Calculated properties

orthorhombic SSeSnSr (space group Pmm2, orthorhombic) | HSE06 | lattice constant a 4.244 Å | lattice constant b 6.024 Å | lattice constant c 4.457 Å | density 4.625 g/cm³ | mean distance to the nearest neighbour 2.871 Å
cubic NiPt7 (space group Fm-3m, cubic) | r²SCAN | lattice constant a 7.805 Å | density 19.90 g/cm³ | mean distance to the nearest neighbour 2.759 Å
rhombohedral Al2GaIn2N5 (space group R3m, rhombohedral) | r²SCAN | lattice constant a 3.275 Å | lattice constant c 40.69 Å | density 5.578 g/cm³ | mean distance to the nearest neighbour 1.948 Å
monoclinic ordered Zr0.25Ti0.75Si (space group Cm, monoclinic), +1% uniaxial strain along [100] | r²SCAN | lattice constant a 7.254 Å | lattice constant b 7.251 Å | lattice constant c 5.089 Å | density 4.611 g/cm³ | mean distance to the nearest neighbour 2.493 Å | shortest distance from Zr to its first shell of neighbours 2.620 Å
tetragonal Ag4Rh (space group I4/m, tetragonal), +1.2% uniaxial strain along [001] | r²SCAN | lattice constant a 6.331 Å | lattice constant c 4.119 Å | density 10.75 g/cm³ | mean distance to the nearest neighbour 2.817 Å | shortest distance from Rh to its first shell of neighbours 2.830 Å | longest distance from Rh to its first shell of neighbours 2.864 Å
orthorhombic AgCNO (space group Cmcm, orthorhombic), +2% biaxial strain in the (100) plane | r²SCAN+D3(BJ) (remark: doubtful) | lattice constant a 3.509 Å | shortest distance from O to its first shell of neighbours 1.228 Å | longest distance from O to its first shell of neighbours 1.228 Å [measured: AgCNO (Cmcm): a = 3.88, b = 10.752, c = 5.804 Å (crystal structure redetermination, on the paper's own axes)]
tetragonal BNiRh2Sc (space group P4/mmm, tetragonal), -1.5% biaxial strain in the (110) plane | r²SCAN | lattice constant a 4.096 Å | lattice constant c 3.799 Å | density 8.349 g/cm³ | mean distance to the nearest neighbour 2.138 Å | shortest distance from B to its first shell of neighbours 1.899 Å | longest distance from B to its first shell of neighbours 2.048 Å
tetragonal BLaPt3 (space group P4mm, tetragonal) | r²SCAN | lattice constant a 4.040 Å | lattice constant c 5.140 Å | density 14.55 g/cm³ | mean distance to the nearest neighbour 2.326 Å
orthorhombic Br3In2K (space group Immm, orthorhombic) | r²SCAN | lattice constant a 4.679 Å | lattice constant b 6.605 Å | lattice constant c 14.13 Å | density 3.868 g/cm³ | mean distance to the nearest neighbour 3.294 Å | mean distance from In to its 6 nearest neighbours 3.325 Å
monoclinic C2CrN4Nb4V (space group Cm, monoclinic), +1.5% biaxial strain in the (100) plane | r²SCAN | lattice constant a 5.797 Å | lattice constant b 5.671 Å | lattice constant c 7.781 Å | density 7.345 g/cm³ | mean distance to the nearest neighbour 2.175 Å | shortest distance from Cr to its first shell of neighbours 2.109 Å
CaSn2Se3 (space group I4/mmm) | PBEsol | lattice constant a 4.191 Å | lattice constant c 17.88 Å | density 5.439 g/cm³ | mean distance to the nearest neighbour 2.952 Å | mean distance from Se to its 6 nearest neighbours 2.969 Å
RbTl2NbSe4 (space group I-42m), at 3 GPa | HSE06 | lattice constant a 7.704 Å | lattice constant c 7.970 Å | density 6.341 g/cm³ | mean distance to the nearest neighbour 2.688 Å | shortest distance from Rb to its first shell of neighbours 3.343 Å | longest distance from Rb to its first shell of neighbours 3.985 Å